Computed values

In experiments on MoTe2 (P63/mmc) at ambient pressure, the volume is 24.96 Å³/atom (diffraction). r²SCAN+rVV10 gives 2H-MoTe₂ (P6₃/mmc) (pressurized to 1 GPa) a mean atomic volume of 25 Å³/atom.
PET-OMAD-S+D3(BJ) (machine-learned potential) predicts that Hf₂ZrTiO₈ (Pm) (uniaxial strain ε = -1.2% along [001]) has a mean atomic volume of 11 Å³/atom.
MACE-MPA-0 (machine-learned potential) predicts that HfTa₂NbO₈ (Imm2) has a mean atomic volume of 12 Å³/atom.
PET-OMat-S+D3(BJ) (machine-learned potential) gives TeSe (P3₂21) (ε_biax = +0.8% in the (0001) plane) a mean atomic volume of 28 Å³/atom.